DD-r2SCANH with spin-orbit coupling run on tetragonal BaCaIrH5 (space group #129) finished: computed band gap = 1.29 eV
DFT (r2SCAN) run on hexagonal NaCaAl4 (space group #186) finished: formation energy = -0.16 eV/atom
DFT (r2SCAN) run on BaIrSbF (space group P4/mmm) finished: volume = 22.8 Å³/atom
DFT (r2SCAN) run on EuSO4 (space group P21/m) finished: largest atomic moment = 6.79 μB, magnetisation = 1.05 T, lead of parallel spins over the best other order = 1 meV per magnetic atom
DFT (r2SCAN) run on delafossite CuNbN2 finished: density = 6.18 g/cm³, cohesive energy = 5.56 eV/atom
DFT (PBE) run on MgMnNi2 (space group Fm-3m) finished: computed band gap = 0.00 eV
DFT (r2SCAN) run on monoclinic K3FeO3 (space group #12) finished: volume = 17.7 Å³/atom; vs experiment: volume 18.04 Å³/atom (diffraction)
DFT (r2SCAN) run on Sr4CoFeN4 (space group Cm) finished: volume = 18.1 Å³/atom
DFT (PBE) run on tetragonal CaAl2Se4 (space group #82) finished: net magnetic moment = 0.00 μB/atom
DFT (r2SCAN) run on monoclinic Na8Pd9Pb3 (space group #12) finished: net magnetic moment = 0.00 μB/atom
DFT (r2SCAN) run on monoclinic PO2Cl3 (space group #4) finished: net magnetic moment = 0.00 μB/atom
hybrid DFT (HSE06) run on cubic LiSiB (space group #216) finished: computed least direct gap = 3.13 eV